Calculated properties

## C6H6N2O4S (space group Cc), at 1.5 GPa
TM results
computed lowest direct bandgap: 2.772 eV

## Hf2RuPdP2 (space group I-42d)
evGW0@PBEsol results
computed lowest direct bandgap: 0.855 eV

## C3H9ClSi (space group #11), applied [001]–[010] shear of +3.6%
M08-SO results
computed lowest direct bandgap: 9.109 eV

## Ca1 Pb2 Se3 (space group #139)
HSE06 results
computed lowest direct bandgap: 1.474 eV

## Al7 As3 P4 (space group #160)
r²SCAN results
computed lowest direct bandgap: 2.549 eV

## B-tantalum(V) oxide, +1% biaxial strain parallel to (100)
HSE06 results
computed lowest direct bandgap: 4.825 eV
elastic strain energy: 1.877 meV/atom
direction-averaged in-plane stress σ_ip (positive for tension): 2.818 GPa
measured: unstrained Ta2O5 (Amm2): band gap = 4.0 eV (powder, diffuse reflectance)

## C6H8B2Se4 (space group #2)
HSE06+D3 results
computed lowest direct bandgap: 3.215 eV

## Cd1 Pb2 S1 Se2 (space group #107), +1.6% biaxial strain parallel to (001)
r²SCAN results
computed lowest direct bandgap: 1.249 eV

## Ag1 Br1 O1 Pb1 (space group #129)
HISS results
computed lowest direct bandgap: 1.633 eV

## Cs4 P1 Rb2 Sb1 (space group #187), in the unit cell of Cs4K2SbP
r2SCAN0 results
computed lowest direct bandgap: 1.630 eV

## Ca1 Ge3 Te4 (space group #6)
HSE06 results
computed lowest direct bandgap: 0.862 eV
median photon energy hν for optical transitions: 2.442 eV

## La2 Nb1 O8 Ta1 (space group #5)
PBE0 results
computed lowest direct bandgap: 6.369 eV

## Pb4 Se5 Sn2 Te1 (space group #156), applied [1-100]–[11-20] shear of +1.2%
HSE06 results
computed lowest direct bandgap: 0.334 eV

## Lu6 O12 Te1 (space group #148), in the unit cell of Sc6TeO12
HSE06 results
computed lowest direct bandgap: 5.218 eV

## Hf1 O6 Si1 Zr1 (space group #156)
PBEsol results
computed lowest direct bandgap: 2.387 eV

## Ba2 Bi1 Mg2 P2 Sb1 Sr2 (space group #8)
HSE12 results
computed lowest direct bandgap: 1.238 eV

## Cd3 I3 Sb1 (space group #6)
HSE12 results
computed lowest direct bandgap: 1.766 eV

## Al6 N5 Sb1 (space group #146)
r2SCAN0 results
computed lowest direct bandgap: 3.288 eV

## Bi1 In1 Se2 (space group #160), uniaxial ε_[1-100] = +1.5%, ε_⊥ = 0
HSE06 results
computed lowest direct bandgap: 0.665 eV
hole conductivity effective mass (directional harmonic mean): 0.274 m0

## As1 Cs1 Na2 (space group #160)
HSE12s results
computed lowest direct bandgap: 0.511 eV

## Bi2 Ca2 Cs1 K1 (space group #99)
HSE06 results
computed lowest direct bandgap: 1.537 eV
median photon energy hν for optical transitions: 3.747 eV

## Al4 Ba1 O8 Sr1 (space group #1)
PBEsol results
computed lowest direct bandgap: 4.324 eV

## Au1 S2 Tl1 (space group #63)
HSE06 results
computed lowest direct bandgap: 1.793 eV

## Cs1 Nb1 O4 Rb2 (space group #121), applied [001]–[100] shear of +3%
r²SCAN results
computed lowest direct bandgap: 4.030 eV